We ran r2SCAN on hexagonal Nb3AlC2 (space group P63/mmc, hexagonal) and found that its ρ(300 K) is 58.0 uOhm cm.
We ran PBEsol + SOC on LaPdSb2 (space group P4/nmm) and found that its ρ(300 K) is 110.0 uOhm cm.
We ran r2SCAN on hexagonal HfB2 and found that its ρ(300 K) is 5.1 uOhm cm. Experimentally, it has a resistivity of 10 μΩ cm.
When tetragonal Ta5Se2 (space group I4/mmm, tetragonal) is calculated with r2SCAN, the ρ(300 K) is 60.0 uOhm cm.
We ran PBEsol on orthorhombic Fe5Pt3 (space group Cmmm, orthorhombic) and found that its ρ(300 K) is 5.6 uOhm cm.
We ran r2SCAN on tetragonal Sc5GeS4 (space group I4/m, tetragonal) and found that its ρ(300 K) is 25.0 uOhm cm.
When hexagonal TiFe6Ge6 (space group P6/mmm, hexagonal) is calculated with PBEsol, the ρ(300 K) is 130.0 uOhm cm.
When rhombohedral Sn4As3 (space group R-3m, rhombohedral) is calculated with r2SCAN, the ρ(300 K) is 23.0 uOhm cm. In experiments on it, the resistivity is 34 μΩ cm (single crystal, in the basal plane, 300 K, four-probe).